Computed values

DFT-PBEsol run on BiYH₂O₄ (Pm) finished: volume = 11.6 Å3/atom
DFT-PBEsol run on Fe₈WMoNb₂ (P3m1) (remark: doubtful) finished: volume = 12.1 Å3/atom
PBE+D3(BJ) run on AlB₃P₄ (Imm2) finished: volume = 16.8 Å3/atom
DFT-PBEsol run on Ga₂GeSiO₇ (Cm) finished: volume = 10.9 Å3/atom
DFT-PBEsol run on Ca₆CP₂Te (P4/mmm) finished: volume = 29.0 Å3/atom
PBE+D3(BJ) run on rhombohedral Sb2Se3 (R-3m) finished: volume = 26.3 Å3/atom [observed: Sb2Se3 (Pnma): volume = 27.09 Å³/atom (diffraction)]
PBE+D3(BJ) run on GaSb finished: volume = 29.4 Å3/atom
PET-OMAD-S (machine-learned potential) run on GaInN₂ (P4̄m2) finished: volume = 13.3 Å3/atom
PET-OMat-S (machine-learned potential) run on ZrBaTe₃ (P6₃/mmc) finished: volume = 35.1 Å3/atom
DFT-PBEsol run on BiLi₃ (P6₃/mmc), uniaxially strained by +2.4% along [112̄0] finished: volume = 20.9 Å3/atom
PBEsol+D3(BJ) run on Ga₄Te₂SeS (P3m1), biaxially strained by -1.2% in the (0001) plane finished: volume = 24.6 Å3/atom
DFT-PBEsol run on PdPt₆Li (P4/mmm), uniaxially strained by -2% along [001] finished: volume = 14.3 Å3/atom